rigid-ion Morse (force field) predicts that MgZn2O3 [P3m1] has an atomic volume of 12 Å³/atom.
Experimentally, SrNbO3 (Pnma) has a volume of 13.07 Å³/atom (diffraction). PBE gives cubic perovskite SrNbO3 [Pm-3m] an atomic volume of 13 Å³/atom.